DFT results

ScAuGe (space group P63mc), +1% biaxial strain in the (0001) plane, other dimensions held by PBEsol -> strain energy per atom 3.545 meV/atom, average of the two in-plane principal stresses (tension taken as positive) 3.043 GPa
Sb2GaP2As (space group I-4m2) by PET-MAD-S 1.6 (machine-learned potential) -> lowest Γ-point phonon frequency excluding acoustic modes (imaginary reported as negative) -49.42 cm⁻¹
wurtzite BP (space group P63mc) by WC -> calculated band gap 0.90 eV; vs measured: BP (zinc blende, F-43m): band gap 2.0 eV
rock salt strontium monoselenide (space group Fm-3m, cubic), -3.6% (001) biaxial strain by PET-OMat-S (machine-learned potential) -> strain energy per atom 29.42 meV/atom, average of the two in-plane principal stresses (tension taken as positive) -4.659 GPa
monoclinic lanthanum orthoniobate, at 4 GPa by PBEsol -> bulk modulus K 153 GPa; vs measured: LaNbO4 (C2/c): bulk modulus 111 GPa (high-pressure study to 3.3 GPa)
SiC (space group P3m1), -1.5% biaxial strain in the (0001) plane by PBEsol -> (0001) out-of-plane strain 0.341 %
NiAgIr2 (space group P4/mmm) by LDA -> density of states within about 0.2 eV of the Fermi energy 1.380 states/eV per atom
Ge5C3 (space group P-43m) by PBE -> vL (polycrystal) 6.683 km/s, shear sound speed (polycrystalline) 4.097 km/s, elastic Debye temperature θD 547.7 K
B2 MgRh by r2SCAN -> orientationally averaged unscreened plasma frequency 7.217 eV, ρ × λ (directional average) 7.705 10⁻¹⁶ Ω m²
α-zirconium by PBEsol (remark: doubtful: the k-mesh, or the interpolation on it, may be too coarse) -> λep 0.733; vs measured: electron–phonon coupling constant 0.41 (empirical value)
β-Sn (space group I41/amd), +2% biaxial strain in the (001) plane by PBEsol -> ρ(300 K) 10.6 micro-ohm cm; vs measured: unstrained Sn (β (white tin), I41/amd): resistivity 11 μΩ cm (273 K)
tetragonal VZrB2 (space group P4/mmm, tetragonal), constrained to the ZrVC2 lattice by LDA -> density of states within about 0.2 eV of the Fermi energy 0.334 states/eV per atom, average Fermi velocity 6.703 10⁵ m/s